Computed values

Q: What does r²SCAN give for CsHg4P2As [P4/mmm, #123]?
A: The formation energy is 0.0 eV per atom.

Task: estimate the r2SCAN+D3(BJ)-ATM result for RbLiGeF6 [P312, #149].
Answer: formation energy -3.0 eV per atom

Q: What does HSE give for CuO [P4_2/mmc, #131] (ε_[001] = -1.2%, uniaxial)?
A: The calculated band gap is 0.0 eV.

Q: What does CAM-B3LYP give for AgInS2 [P-4m2]?
A: The V/N is 25 Å³ per atom.
In experiments on AgInS2 (R-3m), the volume is 19.76 Å³/atom (diffraction).

Task: estimate the HSE result for Mg2Pb5S4Se3 [R3m, #160].
Answer: calculated band gap 0.8 eV

Q: What does GW (G₀W₀@r2SCAN) give for NaLaRuH6 [F-43m]?
A: The calculated lowest direct band-gap energy E_dir is 3.802 eV.

Q: What does r²SCAN give for CaCd3Zn [I4mm, #107]?
A: The V/N is 23 Å³ per atom.

Q: What does PET-OMAD-S (machine-learned potential) give for BeCdSn2Bi4 [I-4, #82]?
A: The K0 is 39 GPa.

Task: estimate the HSE result for LiLu2RuO6 [P2_1/c, #14] (ε_[010] = -0.8%, uniaxial).
Answer: magnetic moment per atom 0.3 μ_B/atom

Task: estimate the PET-OMAD-S (machine-learned potential) result for Co2NiCu3Sn6 [R-3, #148] (at 12 GPa) (remark: without LO-TO splitting).
Answer: highest phonon wavenumber at q = 0 (without LO–TO splitting) 303 cm^-1

Task: estimate the GGA-PBEsol result for B2CS [I-42d, #122].
Answer: K0 222 GPa

Q: What does LAK give for V2Ir3Si [P4/mmm, #123]?
A: The DOS within ~0.2 eV of EF is 0.582 states/eV per atom.

Task: estimate the HSE result for CdAlPSe [R3m] (remark: without LO-TO splitting).
Answer: highest phonon wavenumber at q = 0 (without LO–TO splitting) 406 cm^-1

Task: estimate the MACE-MPA-0 (machine-learned potential) result for FeRhSi2 [P4/mmm, #123].
Answer: minimum optical phonon frequency ω_min at the Γ point (imaginary modes negative) 96.20 cm^-1

Q: What does HSE12 give for Cs3Rb3Cl2Br4 [C2, #5]?
A: The average electron effective mass is 0.39 m_e.

Task: estimate the HSE06+D3(BJ) result for TiPtS2Se2 [P-3m1, #164] (at 6 GPa).
Answer: minimum optical phonon frequency ω_min at the Γ point (imaginary modes negative) 64.88 cm^-1